r²SCAN+rVV10 run on IrRhY2Te2 (#122) finished: bulk elastic modulus = 114 GPa
r2SCAN run on In3NaS5 (#55) finished: bulk elastic modulus = 57 GPa
r2SCAN run on Au2RaSiS4 (#23) finished: bulk elastic modulus = 34 GPa
r²SCAN+rVV10 run on Bi9Sb4As3 (R-3m) finished: bulk elastic modulus = 62 GPa
r2SCAN run on LiGa3Al6SnAs10 (R3m) finished: bulk elastic modulus = 62 GPa
r²SCAN+rVV10 run on ordered InAs0.5P0.5 (#115) finished: bulk elastic modulus = 65 GPa
r²SCAN+rVV10 run on Sb2Te3 (#62) finished: bulk elastic modulus = 24 GPa; vs experiment: Sb2Te3 (R-3m): bulk modulus = 30.2 GPa (powder, high-pressure X-ray diffraction)
r2SCAN run on RhSbAs (#14) finished: bulk elastic modulus = 131 GPa
PBEsol run on Cd3Ni3Mg2 (#123) finished: bulk elastic modulus = 86 GPa
r2SCAN run on BeP2N4 (#122) finished: bulk elastic modulus = 260 GPa
r²SCAN+U run on W2Mg4O9 (#15) finished: bulk elastic modulus = 158 GPa
r2SCAN run on cubic BAs finished: bulk elastic modulus = 141 GPa; vs experiment: bulk modulus = 148 GPa (cubic)
r2SCAN run on Sr3Hf2O7 (Cmc21) finished: bulk elastic modulus = 143 GPa
r2SCAN run on Pt4PdS5 (#84) finished: bulk elastic modulus = 136 GPa
r2SCAN run on ScB3C3 (#189) finished: bulk elastic modulus = 172 GPa
r2SCAN run on RuTiYO6 (#149) finished: bulk elastic modulus = 168 GPa
r²SCAN+rVV10 run on Sr3SnSe2S2 (Cm) finished: bulk elastic modulus = 44 GPa
r²SCAN+U run on FeAsO4 (#109) finished: bulk elastic modulus = 208 GPa
r2SCAN run on Pb4HgPd3Na (#191) finished: bulk elastic modulus = 52 GPa
r²SCAN+rVV10 run on CrCuS2 (#186) finished: bulk elastic modulus = 105 GPa
r²SCAN+rVV10 run on SnGa2ZnAs4 (#82) finished: bulk elastic modulus = 70 GPa
r2SCAN run on Sr2TaO4 (I4/mmm) finished: bulk elastic modulus = 145 GPa
r2SCAN run on BN (#187) finished: bulk elastic modulus = 131 GPa; vs experiment: BN (zinc blende, F-43m): bulk modulus = 395 GPa (single crystal, 295 K, x-ray diffraction in diamond anvil cell)
r2SCAN run on MgZr4N6 (P-1) finished: bulk elastic modulus = 188 GPa